Benchmark for CaPO3F·2H2O (P-1)

Volume: calculated: HSE06+D3 9.94 Å³/atom; r2SCAN+rVV10 9.88 Å³/atom | lab: 10.41 Å³/atom (diffraction)